Formula & Space group & Functional & Volume per atom [Å^3/atom] & measured \\
\hline
HfSiO$_{4}$ & F$\bar{4}$3m, no. 216 & LAK & 23 & HfSiO4 (I41/amd): volume 10.73 Å³/atom (diffraction) \\